## Sr4TiCoO8 [No. 65]
HSE results
largest on-site spin moment: 1.034 μB

## Pr2Hf2O5S2 [No. 139], lattice parameters set to Pr2Ti2O5S2 values
r²SCAN results
largest on-site spin moment: 1.839 μB

## Cu2Co2TeO6 [No. 12]
r²SCAN+rVV10 results
largest on-site spin moment: 2.666 μB

## CdCoF5 [No. 71], ferromagnetic (110) planes stacked antiferromagnetically
LDA results
largest on-site spin moment: 2.853 μB

## CsReF6 [R-3]
GGA-PBEsol results
largest on-site spin moment: 1.523 μB

## FeMnO3 [No. 11], at p = 8 GPa
HSE results
largest on-site spin moment: 3.694 μB

## α-oxygen, -4.5% biaxial strain parallel to (100)
LDA results
largest on-site spin moment: 0.805 μB
total energy per atom referenced to zero strain: 2.912 meV per atom
mean in-plane stress σ∥ (positive = tensile): -0.836 GPa

## CaNiF5 [No. 71]
GGA-PBEsol results
remark: doubtful: it relaxed to a cell whose proportions differ from the given one's by over 8%
largest on-site spin moment: 0.511 μB

## Li2ReI6 [No. 162]
MGGAC results
remark: not the ground state
largest on-site spin moment: 2.427 μB

## C8H5NiS5 [No. 4], at p = 1.5 GPa
HISS results
largest on-site spin moment: 0.616 μB

## perovskite thallium manganese fluoride, under uniaxial strain of +2% in the [001] direction
WC results
largest on-site spin moment: 4.311 μB
measured: unstrained TlMnF3 (Pm-3m): ordered moment = 4.9 μB (for Mn, neutron powder diffraction)

## CoCrS2Br2, 2D slab, -1% uniaxial strain along the shortest lattice vector
GGA-PBEsol results
largest on-site spin moment: 2.809 μB
total energy per atom referenced to zero strain: 0.854 meV per atom
uniaxial stress as force per unit width (positive for tension): -1.015 N/m

## Cu2CoI4 [No. 42]
GGA-PBEsol results
largest on-site spin moment: 2.096 μB

## Ca3YCr4O12 [No. 6]
PBE+U results
largest on-site spin moment: 2.570 μB

## W2VO6 [No. 136]
HISS results
largest on-site spin moment: 1.621 μB

## Rb2NaFeBr6 [Fm-3m]
M06-SX results
remark: not the ground state
largest on-site spin moment: 4.109 μB

## CsCrSb2S7 [No. 5]
LDA+U results
largest on-site spin moment: 3.144 μB

## YV2O6 [No. 162]
r²SCAN results
largest on-site spin moment: 0.619 μB

## iron monoboride [No. 63], FM configuration
PBEsol+SOC results
largest on-site spin moment: 1.175 μB
magnitude of the largest atomic orbital magnetic moment: 0.020 μB
measured: FeB (Pnma): ordered moment = 1.1 μB (for Fe, 4 K, magnetisation)

## TiVO4 [No. 26]
r²SCAN-L results
largest on-site spin moment: 0.998 μB

## Li2MnZrSe4 [No. 10], ferromagnetic (001) planes stacked antiferromagnetically
HSE results
largest on-site spin moment: 4.492 μB

## VCoSb [F-43m], spins up-up-down-down
r²SCAN results
largest on-site spin moment: 1.484 μB
energy with respect to the calculation started from parallel spins: 32.82 meV per V atom

## LaRu2FeO6 [No. 146], (0001) plane strained biaxially by +2.4%, remaining dimensions unchanged
HSE results
largest on-site spin moment: 4.112 μB

## double perovskite La2FeCoO6 [No. 148], under uniaxial strain of -1.5% in the [0001] direction
B3PW91 results
largest on-site spin moment: 4.069 μB

## H4CrO2Cl2 [C2/m], spins parallel
OFR2 results
remark: doubtful: the cell isn't fully relaxed
largest on-site spin moment: 3.673 μB

## CuFe5Se8 [No. 216]
MVS results
remark: doubtful: the run may have ended in a false, metastable or unconverged electronic or spin state
largest on-site spin moment: 2.590 μB

## EuAgTeF [No. 129]
HSE results
largest on-site spin moment: 6.722 μB

## Mn2HfTeO8 [Cmmm], spins ferromagnetic
optB86b-vdW+U results
largest on-site spin moment: 3.465 μB

## NpNi2Ge2 [No. 123]
LDA results
largest on-site spin moment: 3.385 μB

## BaMnCO3F2 [No. 176], ferromagnetic configuration
TASK results
largest on-site spin moment: 4.572 μB

## rhenium oxytetrafluoride [No. 15]
rev-vdW-DF2 results
largest on-site spin moment: 0.793 μB

## MnPd [P4/mmm]
PBEsol+SOC results
remark: not the ground state
largest on-site spin moment: 3.842 μB
magnitude of the largest atomic orbital magnetic moment: 0.029 μB
measured: MnPd (CuAuI type, P4/mmm): ordered moment = 4.4 μB (for Mn, 298 K, neutron diffraction)